tetragonal PbAu2Y2 (P4_2/mnm) was studied in PBEsol, quasi-harmonic to first order, where its mean linear CTE (300–1000 K, PBEsol) equals 15.4 10⁻⁶/K, its PBEsol coefficient of linear thermal expansion (CLTE) at 300 K, averaged over the three axes equals 15.1 10⁻⁶/K, its average Grüneisen parameter at 300 K (PBEsol) equals 2.15 and its αV BT (300 K, PBEsol) equals 3.81 MPa/K. Within r2SCAN+rVV10, triclinic strontium hexaborate (SrB6O10) (P1) is found to have a net magnetic moment μ of 0.00 μB/atom. Within evGW0, tetragonal PbBa3S4 (I4/mmm) is found to have a calculated band gap of 2.95 eV. tetragonal MgKP (P4/nmm) was studied in r2SCAN meta-GGA, where its ε_inf equals 5.34. Within a calculation of effective masses (r2SCAN on HSE06's structure, without spin-orbit coupling), hexagonal AuYO2 (P6_3/mmc) is found to have an energy separation between the VBM and the opposite-spin valence band edge of 0.00 eV. tetragonal CuKTe2 (P4/nmm) (wavelength: 520, thickness: 10) was studied in r2SCAN, from the optical spectrum, where its Drude plasma energy ħω_p equals 5.30 eV. Within HSE06 hybrid DFT, orthorhombic BaBr2F (Cmce) is found to have a calculated band gap of 3.20 eV. orthorhombic ZnBeHf2B (Amm2) (element: Zn) was studied in PET-MAD, harmonic (on a structure that the potential relaxed and DFT didn't), where its MLIP-predicted lowest ω_opt(Γ) (< 0 if imaginary) equals 125 1/cm, its ω_max(Γ) (MLIP, no LO-TO splitting) equals 729 1/cm, its MLIP-predicted frequency of the softest cell-doubling mode (negative for an unstable mode) equals 70 1/cm, its most negative phonon frequency (MLIP, 0 if no imaginary modes) equals 0 1/cm, its highest phonon wavenumber calculated with a machine-learning force field equals 729 1/cm and its mean phonon frequency ⟨ω⟩ (MLIP) equals 281 1/cm. PbMg2F6 (P-31m) was studied in HSE06 hybrid DFT, where its calculated band gap equals 6.68 eV. hexagonal potassium iodide (KI) (P6_3/mmc) was studied in DD-r2SCANH with spin-orbit coupling, where its calculated band gap equals 6.46 eV. In experiments on KI (rocksalt, Fm-3m), the band gap is 6.2 eV. Within r2SCAN meta-GGA, CoBe3 (I4/mmm) is found to have a largest local moment of 0.90 Bohr magnetons, a μ_0M_s of 0.00 T, an abs((N_↑ − N_↓)/(N_↑ + N_↓)) at EF of 0.0 % and a ferromagnetic stabilization energy relative to the lowest competing magnetic order of -29 meV per magnetic atom. trigonal Ba2H2BrF (P3m1) was studied in HSE06 hybrid DFT, where its calculated band gap equals 4.15 eV. monoclinic CuLuSeS (P2_1/m) (spin-unpolarized) was studied in r2SCAN+D4, where its volume per atom equals 20.8 Å^3/atom. monoclinic NaP5 (P2_1/m) was studied in r2SCAN+rVV10, where its ρ_calc equals 2.29 g cm⁻³, its formation energy ΔEcp relative to the most competing phases equals 44 meV/atom and its atomization energy per atom equals 3.34 eV atom⁻¹. Within r2SCAN+rVV10, hexagonal Mo6KS6 (P-6) is found to have a volume per atom of 21.6 Å^3/atom. Within DFT (PBEsol), ThSnSe (I4/mmm) is found to have a ρ_calc of 9.30 g cm⁻³ and a N(EF) of 0.39 per eV per atom.